First-principles data

* AuNCO (Cmcm): LDA formation energy per atom 0.32 eV per atom
* Br (I4/mmm, #139): r²SCAN+rVV10 density of states within about 0.2 eV of the Fermi energy 0.418 states/eV per atom, ⟨vF⟩ 13.04 10⁵ m/s, E − E(Cmce) 213.6 meV per atom
* TaWCo4Al2 (P4/mmm): PBEsol+SOC magnetization M 0.49 Bohr magnetons per atom
* PbB₂ZrO₆ (R3̄, #148), under 4 GPa: DD-r²SCANH calculated bandgap 6.33 eV
* ScPt₅Sb (P4/mmm, #123), under 3 GPa: r²SCAN ΔV/V0 -1.490 %
* V₂MoTe₆ (P6̄m2, #187): r²SCAN+rVV10 atomic volume 26.9 Å3/atom
* PbCd₄Se₅ (R3m, #160): HSE06 (remark: doubtful: it includes the strain energy of another functional's geometry) formation energy per atom -0.67 eV per atom
* CO₂ (R3̄m, #166), under 0.5 GPa: rVV10 E_onset (α = 10 μm⁻¹) 7.511 eV, reflectance at 589 nm 5.909 %, index of refraction at 589 nm 1.642, optical constant k at λ = 589 nm 0.000, index of refraction at 193 nm 2.043, optical constant k at λ = 193 nm 0.000; vs lab value: CO2 (solid, Pa-3) at ambient pressure: refractive index 1.41 (at 589 nm)
* Sr₂ZnGa (R3m, #160): MS-B86bl (remark: doubtful: it includes the strain energy of another functional's geometry) formation energy per atom -0.30 eV per atom
* NbCo₃Si₅ (I4̄m2, #119): PET-OMat-S (machine-learned potential) isotropic shear modulus μ (Hill approximation) 57.50 GPa, modulus of elasticity (Hill average) 154.9 GPa, elastic constant C11 270.0 GPa, elastic constant C12 107.5 GPa, elastic constant C13 127.3 GPa, elastic constant C33 250.3 GPa
* Y₂ScHf₃Ir₆ (Immm, #71): PBEsol density of states within about 0.4 eV of the Fermi energy 0.630 states/eV per atom
* W₂Si (P3̄1m, #162): r²SCAN atomic volume 17.7 Å3/atom
* Ag2MgSnSe2Te2 (C2): r²SCAN incompressibility 44 GPa
* ordered NbCo₂Al₀.₅Ga₀.₅ (P4/mmm, #123), P4/mmm chemical order, 33% hetero-pairs: PET-OMat-S (machine-learned potential) ΔE relative to the P4/mmm ordered structure (100% unlike pairs) 85.15 meV per atom
* delafossite AgInO2 (R-3m), -2% biaxial strain in the (11-20) plane: GAM atomic volume 15.5 Å3/atom; vs lab value: unstrained AgInO2 (R-3m): volume 14.63 Å³/atom (diffraction)
* NaInO₂ (R3̄m, #166): PBEsol+D3(BJ) calculated bandgap 2.15 eV; vs lab value: band gap 3.85 eV (powder, diffuse reflectance)
* W₄GaGeC₂ (P6̄m2, #187): LAK calculated bandgap 0.00 eV
* La2AsSb (Imma): PBEsol total energy with respect to the R3̄m-ordered phase 17.35 meV per atom
* MnCu4In (F-43m), spins parallel: PBEsol magnetization M 0.66 Bohr magnetons per atom
* CaNiAl₄Ge₂ (R3̄m, #166): PBEsol formation energy per atom -0.42 eV per atom
* BaMg₂LaFe (P4/mmm, #123), (001)-plane biaxial strain: +2%: PBEsol density of states within about 0.2 eV of the Fermi energy 0.940 states/eV per atom, E(ε) − E(0) 4.516 meV per atom, half-trace of the in-plane stress tensor (compression negative) 1.279 GPa
* ZrIrCo₄ (F4̄3m, #216): PET-OMat-S (machine-learned potential) isotropic shear modulus μ (Hill approximation) 77.12 GPa, modulus of elasticity (Hill average) 203.8 GPa, elastic constant C11 288.6 GPa, elastic constant C12 140.2 GPa, elastic constant C44 79.12 GPa, ν_VRH 0.321
* V2Cr3 (I4/mmm), -2% biaxial strain in the (001) plane: PBEsol atomic volume 11.4 Å3/atom
* CsKP₃ (Fmmm, #69): MS-PBEl (remark: doubtful: it includes the strain energy of another functional's geometry) formation energy per atom -0.49 eV per atom
* PtPd₂Cu₉ (I4/mmm, #139), I4/mmm chemical order, 56% hetero-pairs: EAM (force field) total energy with respect to the P4/mmm-ordered phase 6.003 meV per atom
* AsCl₃ (R3̄, #148), under 4 GPa: HSE06+D3 calculated bandgap 4.36 eV
* BaNiC₂O₆ (R3̄m, #166): LAK (remark: not the ground state) magnetization M 0.20 Bohr magnetons per atom
* Mg₃Y₄Co₂ (P2/m, #10), ε_[100] = -1.5%, uniaxial: r²SCAN lattice parameter a 7.416 angstrom, unit cell dimension b 3.707 angstrom, cell length c 8.280 angstrom, crystallographic density Dx 4.231 g cm⁻³, mean nearest-neighbor separation 2.750 angstrom, min. Y–1NN distance 2.685 angstrom
* MnFeGe (P6₃/mmc, #194): OFR2 density of states within about 0.2 eV of the Fermi energy 0.593 states/eV per atom, spin polarization near EF -2.24 %, maximum local spin moment 2.553 Bohr magnetons
* V2CrRuN4 (P3m1): rMS-RPBEl density of states within about 0.2 eV of the Fermi energy 0.592 states/eV per atom
* Zr₃B₂ (P4/mbm, #127): LDA (remark: doubtful: it includes the strain energy of another functional's geometry) formation energy per atom -0.49 eV per atom
* YAl₃B₄O₁₂ (R32, #155), under 16 GPa: HSE06 lattice parameter a 9.131 angstrom, cell length c 6.945 angstrom, crystallographic density Dx 4.024 g cm⁻³, mean nearest-neighbor separation 1.469 angstrom; vs lab value: YAl3B4O12 (R32) at ambient pressure: a = 9.287, c = 7.243 Å (X-ray powder diffraction); YAl3B4O12 (huntite type, R32) at ambient pressure: density 3.72 g/cm³ (single crystal)